Calculated properties

At the r2SCAN+D3(BJ) level, an As<sub>Se</sub> center (next to 3 Hf) in ZrHf<sub>2</sub>S<sub>4</sub>Se<sub>2</sub> (P3m1) (substitution level 1/8) shows a length of lattice vector a of 3.668 angstrom. At the PBEsol level, a neutral V<sub>Sc</sub> center in Ir<sub>9</sub>ZrSc<sub>2</sub> (P4/mmm) (24-atom host supercell) shows an average DOS within approximately ±0.4 eV of the Fermi level of 0.878 states/eV per atom. According to PBEsol, BeHg2PbS4 (P-42m) has a formation energy from the elements of -0.38 eV per atom. At the MACE-MPA-0 (machine-learned potential) level, Lu6Zn5Si (Cmmm) shows a B<sub>0</sub> of 65 GPa. According to r2SCAN+SOC, Pt substituting for Ir in MoIr3 (P63/mmc) (1 in 18) (remark: doubtful: it includes the strain energy of another functional's geometry) has an energy of substitution of 0.39 eV. According to optB88-vdW, GaIr<sub>2</sub>TiLa(100) surface (I-4m2) (thickness t = 6.1 Å) (remark: doubtful: it includes the strain energy of another functional's geometry) has a surface energy of 1.76 J/m². At the HSE06 level, WV<sub>9</sub>(010) surface (P2<sub>1</sub>/m) (thickness t = 6.3 Å) shows a WF of 4.99 eV. At the HSE06 level, Zr<sub>2</sub>Ge(10-10) surface (P-62m) (thickness t = 12.8 Å) shows an average DOS within approximately ±0.2 eV of the Fermi level of 0.570 states/eV per atom. At the r²SCAN level, a Zn<sub>Ge</sub> center in TaGe<sub>2</sub> (P3<sub>2</sub>12) (substitution level 1/18) shows a length of lattice vector a of 4.957 angstrom, a cell length c of 6.759 angstrom, a mean dopant–neighbour distance over the 10 closest atoms of 2.773 angstrom and a ΔV<sub>atom</sub>/V<sub>atom</sub> of -0.263 %. At the PBEsol+DMFT level, Co<sub>2</sub>MnScC (P4/mmm) shows a calculated band-gap energy of 0.00 eV. At the rVV10 level, a 2D sheet of W<sub>2</sub>ZrO<sub>8</sub> (P-3m1) (1-layer-thick film) shows an electron affinity of 5.46 eV. According to HSE06, AlPd<sub>6</sub>Ba<sub>2</sub>Sb(11-20) surface (R-3m) (thickness t = 6.8 Å) (remark: doubtful: it includes the strain energy of another functional's geometry) has a surface energy of 0.78 J/m². According to r²SCAN, Cu<sub>2</sub>LaF<sub>6</sub>(010) surface (C2/m) (thickness t = 6.1 Å) has an electron affinity of 4.93 eV. At the r²SCAN level, Ag<sub>2</sub>CeK<sub>2</sub>S<sub>4</sub> (C2/m) shows a formation energy from the elements of -1.31 eV per atom. According to r²SCAN, Al<sub>8</sub>AuPd<sub>7</sub> (Cm) (remark: doubtful: the cell and its end members may not have kept one structure) has a mixing enthalpy with respect to Pnma AuAl and Pnma PdAl of -7.789 meV/atom. At the r²SCAN level, a neutral Cr-on-W antisite in WCrB (Pnma) (24-atom cell) shows a mean outward displacement of first-shell atoms from the defect site of -0.039 angstrom and a maximum host-atom displacement of 0.040 angstrom. According to vdW-DF-C09, the (101) surface of CaWO4 (I41/a) (9.5 Å film) has an electron affinity of 1.52 eV. At the r²SCAN level, VNi2Al (Fm-3m) shows a volume of 11.9 A^3/atom. According to r2SCAN+SOC, AgYS<sub>2</sub>(100) surface (P2/m) (thickness t = 13.0 Å) has an IP of 5.12 eV. At the AM05 level, a Ga<sub>Al</sub> center in AlCu<sub>2</sub>CaS<sub>4</sub> (I-42m) (substitution level 1/4) (remark: doubtful: it includes the strain energy of another functional's geometry) shows an energy of substitution of 0.79 eV. At the r²SCAN level, Sr substituting for Na in NaMgLaWO6 (C2/m) (1 in 4) shows an energy of substitution of -1.25 eV. At the optB88-vdW level, a (001)-cut slab of NiSi (t ≈ 11 Å, outermost Ni atoms replaced with Pt) shows an average DOS within approximately ±0.2 eV of the Fermi level of 0.352 states/eV per atom. At the HSE06 level, Ni<sub>2</sub>PtFe (I-4m2) shows an average DOS within approximately ±0.4 eV of the Fermi level of 0.289 states/eV per atom, a degree of spin polarisation around E<sub>F</sub> of -36.97 % and a maximum site-projected spin moment of 3.520 μ_B. At the SevenNet-0 (machine-learned potential) level, Ni<sub>3</sub>Pt<sub>2</sub>Si<sub>2</sub> (C2/m) shows a formation energy from the elements of -0.59 eV per atom. At the r²SCAN level, TiHfP (P31m) shows a length of lattice vector a of 6.773 angstrom and a cell length c of 3.623 angstrom. At the r2SCAN+rVV10 level, a Se<sub>Cl</sub> center (2-fold site) in TaOCl<sub>2</sub>Br (C2/m) (substitution level 1/12) shows an energy of substitution of 2.52 eV. According to PBEsol+DMFT, the (100) surface of FeCoPt4Ni2 (I4/mmm) (3.8 Å film) has a maximum dynamically screened moment of a d shell in the paramagnetic state of 2.948 μ_B and a largest instantaneous d-shell magnetic moment of 3.076 μ_B. At the HSE06+D3 level, a sheet of Hf4ZrS10 (C2/m) (1 layer) shows an electron affinity of 4.96 eV. At the r²SCAN level, a neutral V<sub>Ni</sub> center in Al<sub>3</sub>Ni<sub>2</sub>La (P6/mmm) (54-atom cell, chemical potentials of the pure elements) shows an E<sub>form</sub> of 1.25 eV. At the SevenNet-l3i5 (machine-learned potential) level, Al<sub>3</sub>CoRu<sub>2</sub>(101) surface (P4/mmm) (thickness t = 8.4 Å) shows a surface energy of 2.40 J/m². At the LDA level, the (001) surface of Pd2Au2AgCu2 (C2/m) (17.7 Å film) shows a calculated band-gap energy of 0.00 eV. According to MACE-MPA-0 (machine-learned potential), ZnCu<sub>2</sub>SiS<sub>4</sub> (Fmm2) has a volume of 18.5 A^3/atom. Experiment gives ZnCu2SiS4 (Pmn21) a volume of 18.26 Å³/atom (296 K, diffraction).